Calculated properties

r2SCAN gives ZnHgCd₃Se₅ in Cm an atomic volume of 27.6 Å^3/atom. PBEsol gives a neutral O vacancy defect (v_O) in Al₂FeO₄ in Fd3̄m (28-atom cell) an average outward breathing displacement of the defect's nearest neighbours of -0.107 Å and a maximum host-atom displacement of 0.377 Å. LDA predicts that B at the Si position (B_Si) in ordered Ge₁.₅Si₁.₅N₄ in R3 (1 in 6) (remark: doubtful: it includes the strain energy of another functional's geometry) has a substitution energy E_sub of 2.70 eV. PBE0 predicts that Ta₂LiNaO₆ in R3 has a theoretical Eg of 5.84 eV. PBE gives MgGe₂O₅ in P1̄ an average electron effective mass of 0.29 m0. LDA predicts that Janus SnSSe in P3m1 (remark: doubtful: it includes the strain energy of another functional's geometry) has a heat of formation of -0.41 eV per atom. SevenNet-0 (machine-learned potential) gives LaLiSb₂ in P4/nmm a heat of formation of -0.92 eV per atom. PET-OMAD-S (machine-learned potential) gives Sn₃Hg in P6₃/mmc an atomic volume of 25.5 Å^3/atom. PBE predicts that SnSiO4 in P21/c has an average electron effective mass of 0.26 m0. Experimentally, CdS (P63mc) has an electron affinity of 4.8 eV (single crystal, photoemission). PBE0@PBE predicts that the (110) surface of zinc-blende CdS in F-43m (4.2 Å film) has an electron affinity (EA) of 3.22 eV. PBE predicts that Au₃Nb in Fm3̄m has a density of states N(E) averaged over approximately EF ± 0.4 eV of 0.506 states/eV per atom, a highest Γ-point phonon frequency of the simulation cell of 139.8 cm-1, an orientationally averaged unscreened plasma frequency of 4.156 eV and a direction-averaged ρλ of 14.49 10⁻¹⁶ Ω m². PBE+D3(BJ) predicts that Nb substituting for W (site 1 of 2) in WMoS3Se in P3m1 (16.7% Nb) (remark: doubtful) has a net μ_spin per cell of 0.196 μB and a maximum site-projected spin moment of 0.037 μB. PET-OMAD-S (machine-learned potential) predicts that a NbTaAsP(010) slab in Imm2 (3.4 Å film) has a surface energy of 2.09 J/m^2. PBEsol gives a neutral Ga vacancy defect (v_Ga) (8-fold site) in Ga₄Ti₅ in P6₃/mcm (36-atom cell) (remark: doubtful: the average over energy may be far from the value at the Fermi level itself, and can even change the other way) a density of states N(E) averaged over approximately EF ± 0.4 eV of 1.081 states/eV per atom. PET-OMat-S (machine-learned potential) predicts that the (100) surface of Mg3H2Cl4 in I4/mmm (7.3 Å film) has a surface energy of 0.09 J/m^2. r2SCAN+rVV10 predicts that Sn₃TiS₄Se₄ in P3m1 has a theoretical largest energy gap near the Fermi level of 0.489 eV and a theoretical energy separation between the highest filled and lowest empty states of 0.489 eV.